crystal, symmetry, system, theory, remark, ω_max(Γ) [1/cm], measured
sinoite (Si2N2O), -, +2% isotropic strain within the (001) plane, DFT (LDA), without LO-TO splitting, 1037, -
CuYCl4, P2/m, -, PET-OMAD-S+D3(BJ) (machine-learned potential), without LO-TO splitting, 284, -
Ru, -, +3% isotropic strain within the (10-10) plane, GFN1-xTB (tight binding), without LO-TO splitting, 141, -
2H-Si0.5Ge0.5, -, "+3% (0001) biaxial strain, out-of-plane dimension fixed", DFT-PBEsol, without LO-TO splitting, 385, "Si0.5Ge0.5 (diamond-type random alloy, Fd-3m): highest zone-centre phonon 490 cm⁻¹ (film, 300 K, Raman scattering)"